## Li2PdO2 (Immm)
r²SCAN results
V/N: 10 Å³ per atom
measured: volume 10.41 Å³/atom (diffraction)

## HfSe2 (R-3m)
r2SCAN+rVV10 results
V/N: 26 Å³ per atom

## O6 Sn2 Ti1 (P42/mnm)
r²SCAN results
V/N: 12 Å³ per atom

## Cu2 Hg1 S1 Se3 Sn1 (Cm)
r²SCAN results
V/N: 24 Å³ per atom

## K1 Mg1 P1 (P4/nmm)
r²SCAN results
V/N: 25 Å³ per atom

## Cs3MnO3 (P-1)
r2SCAN+U results
V/N: 24 Å³ per atom

## rubidium copper trifluoride (I4/mcm)
r²SCAN results
V/N: 14 Å³ per atom

## Cd1 O4 Pd3 (Pm-3n)
r²SCAN results
V/N: 12 Å³ per atom
measured: volume 11.83 Å³/atom (diffraction)